Computed values

AgCaP (P63/mmc, no. 194) | rMS-RPBEl | energy of formation: -0.73 eV/atom
Ga5PBi3Sb (R3m, no. 160) | N12 | energy of formation: 0.01 eV/atom
HgCdS2 (P-4m2, no. 115), superlattice period 1 + 1 | PET-MAD-S 1.6 (machine-learned potential) | volume: 25.8 Å³/atom
B19 AuCd (Pmma, no. 51), lattice parameters set to ZrAu values | DFT-PBEsol | density of states within about 0.2 eV of the Fermi level: 0.308 states/eV per atom | mean Fermi velocity: 11.54 10⁵ m/s | Drude plasma energy (mean over directions): 8.732 eV | resistivity times mean free path, ρλ (mean over directions): 8.911 10⁻¹⁶ Ω m²
CaAu2P (Cm) | PET-OMat-S (machine-learned potential) | shear modulus (Hill average): 16.88 GPa | Young's modulus (Hill average): 47.01 GPa | Poisson's ratio (Hill average): 0.393 | longitudinal speed of sound in a polycrystal: 3.318 km/s | transverse speed of sound in a polycrystal: 1.394 km/s | elastic Debye temperature: 166.9 K
AlCu2 (Fm-3m, no. 225) | DFT-PBEsol | volume: 14.7 Å³/atom
beta-Nb2N (P-31m) | DFT (LDA) | energy of formation: -1.36 eV/atom; vs observed: formation enthalpy = -255.6 kJ/mol (298.15 K, combustion bomb calorimetry)
ReO3-type ScF3 | r2SCAN+D3(BJ)-ATM | mean electronic relative permittivity: 2.123 | long-wavelength refractive index (mean over directions): 1.457 | birefringence (extraordinary less ordinary index): 0.000; vs observed: refractive index = 1.4 (single crystal, refractometry at 589 nm)
InAl4As2Sb3 (Cm), +2% uniaxial strain along [010], other dimensions held | hybrid DFT (HSE06) | calculated band gap: 1.49 eV
Zn4Cu2Rh (I4/mmm, no. 139) | OFR2 | density of states within about 0.2 eV of the Fermi level: 0.315 states/eV per atom
PdSr2 (Fm-3m, no. 225) | DFT (r2SCAN) (remark: doubtful: differences from other cells or methods may come from unequal k-meshes, smearings or other settings) | mean linear thermal expansion coefficient at 300 K: 18.67 10⁻⁶/K | mean Grüneisen parameter at 300 K: 1.397
half-Heusler NbCoSb (F-43m, no. 216), lattice parameters set to CoZnSb values | HISS (remark: doubtful: the cells may be in different spin or electronic states, so their differences needn't come from the stated change) | net moment: 0.33 μB/atom